orthorhombic SrZnO2 (Cmcm) by DD-RSH-CAM → theoretical band gap Eg 5.09 eV [experiment: SrZnO2 (Pnma): band gap = 3.95 eV (nanostructure, optical absorption edge)]
tetragonal Cu2GaAlTe4 (I-42m) by GGA-PBEsol → average volume per atom 26.8 A^3/atom
rhombohedral Mn4HgSTe4 (R3m) by BLYP (remark: not the ground state) → magnetization M 1.98 μ_B/atom
monoclinic Bi2OTe2 (C2/m) by LDA → theoretical band gap Eg 0.16 eV
Sn3Pb3Si2 (P3m1), +1% biaxial strain in the (0001) plane by SCAN → theoretical band gap Eg 0.00 eV
monoclinic Ag2In2TeS3 (C2) by MACE-MPA-0 (machine-learned potential) → formation energy -0.39 eV/atom
tetragonal Mg2ZrPd (P4/mmm) by WC → electronic density of states near the Fermi level (within about 0.2 eV) 0.895 states/eV per atom
TiAg5 (P4/mmm) by PET-OMat-S (machine-learned potential) → G_Hill 26.29 GPa, E_VRH 72.03 GPa, C11 132.6 GPa, C12 58.61 GPa, C13 81.68 GPa, C33 121.7 GPa
monoclinic Cs2PbZn2Se3S (Cm) by r²SCAN → directional harmonic mean hole mass ⟨1/mh*⟩⁻¹ 1.037 m_0
hexagonal Ba5Mg (P-62m) by GGA-PBEsol → ρ0λ within the basal plane 31.47 10⁻¹⁶ Ω m², ρλ product along [001] 26.73 10⁻¹⁶ Ω m², VRH Poisson's ratio 0.286, longitudinal sound velocity vl (polycrystalline) 1.979 km s⁻¹, S-wave velocity of the polycrystalline material 1.083 km s⁻¹, Debye temperature ΘD from the average sound velocity 98.22 K
orthorhombic CN (Pnnm), +0.5% biaxial strain in the (010) plane by GLLB-SC → theoretical band gap Eg 5.27 eV
rhombohedral YCoH6 (R-3m) by BLYP → formation energy -0.41 eV/atom